{"formula": "CFN", "sg": "Imm2, #44", "case": "at a pressure of 2 GPa", "xc": "rSCAN", "theoretical VBM–CBM gap [eV]": 6.06}
{"formula": "Rb2UF6", "sg": "P-62m, #189", "xc": "hybrid DFT (HSE06)", "theoretical VBM–CBM gap [eV]": 3.54}
{"formula": "Ge8Bi2AsP3", "sg": "Pm, #6", "xc": "HSEsol+SOC", "theoretical VBM–CBM gap [eV]": 0.00}
{"formula": "Li2SnGeO4", "sg": "Cm, #8", "xc": "DFT (LDA)", "theoretical VBM–CBM gap [eV]": 2.72}
{"formula": "UCu2Si2", "sg": "I4/mmm", "experimental value": "band gap 0 eV (a metal, no gap)", "xc": "HISS", "theoretical VBM–CBM gap [eV]": 0.00}
{"formula": "BiO2", "sg": "P4_2/mnm, #136", "case": "TiO2 (rutile) type input geometry", "experimental value": "BiO2 (monoclinic, C2/c): optical gap 2.0 eV (powder, UV-Vis diffuse reflectance)", "xc": "hybrid DFT (HSE06)", "theoretical VBM–CBM gap [eV]": 0.00}
{"formula": "Nb2GaSn3", "sg": "Fdd2, #43", "xc": "hybrid DFT (HSE06)", "theoretical VBM–CBM gap [eV]": 0.00}
{"formula": "TiNbMo6", "sg": "P4/mmm, #123", "case": "shear strain of +4.5% between the [110] and [001] directions", "xc": "WC", "theoretical VBM–CBM gap [eV]": 0.00}
{"formula": "In3GaAs3P", "sg": "P4/mmm, #123", "case": "biaxially strained by -1.2% in the (001) plane", "xc": "DFT (r2SCAN)", "theoretical VBM–CBM gap [eV]": 0.00}
{"formula": "Cu2Ni3Sn2", "sg": "C2/m", "xc": "HSE12s", "theoretical VBM–CBM gap [eV]": 0.00}
{"formula": "MgS", "sg": "P3m1, #156", "xc": "hybrid DFT (HSE06)", "theoretical VBM–CBM gap [eV]": 4.53}
{"formula": "Ag3BiSe4", "sg": "I-42m, #121", "xc": "hybrid DFT (HSE06)", "theoretical VBM–CBM gap [eV]": 0.00}
{"formula": "2H-GeC", "case": "biaxially strained by -2.25% in the (0001) plane", "xc": "GW (G0W0 from PBE)", "theoretical VBM–CBM gap [eV]": 2.91}
{"formula": "Sc4BAs2", "sg": "I4/mmm, #139", "xc": "hybrid DFT (HSE06)", "theoretical VBM–CBM gap [eV]": 0.00}
{"formula": "BaLuCuAlO5", "sg": "P4mm, #99", "xc": "DFT (LDA)", "theoretical VBM–CBM gap [eV]": 0.00}
{"formula": "CuSiSbS", "sg": "R3m, #160", "xc": "hybrid DFT (HSE06)", "theoretical VBM–CBM gap [eV]": 1.07}